First-principles data

compound & space group & case & lab value & theory & result \\
\hline
titania & Pnma, orthorhombic & under biaxial strain of +3% in the (001) plane, other dimensions fixed & - & PET-OMat-S (machine-learned potential) & E(ε) − E(0) 20.63 meV per atom; ⟨σ$_{∥}$⟩ (tension positive) 6.590 GPa \\
tin(II) selenide & P6$_{3}$/mmc, hexagonal & - & SnSe (Fm-3m): volume = 27.27 Å³/atom (diffraction) & rev-vdW-DF2 & atomic volume 27.7 Å3/atom \\